DFT results

r²SCAN run on Ga2Cr5S8 in C2/m, no. 12 finished: largest atomic moment = 3.17 μB, magnetisation = 0.00 T, size of the spin polarisation at Fermi level = 0.00 %, lead of parallel spins over the best other order = -14 meV per magnetic atom
r²SCAN run on Na2Si3O7 in C2/c, no. 15 finished: density = 3.31 g/cm³, energy above competing phases = 62 meV/atom, cohesive energy = 5.74 eV/atom
r²SCAN run on ScCuAl2 (210) in Fm-3m, no. 225 (remark: perhaps lowered by a distortion) finished: surface energy = 0.9 J/m2
r²SCAN run on TiO2 in P21/m, no. 11 finished: calculated least direct gap = 3.05 eV [expt.: TiO2 (anatase, I41/amd): smallest direct gap = 3.98 eV (experiment quoted from earlier work)]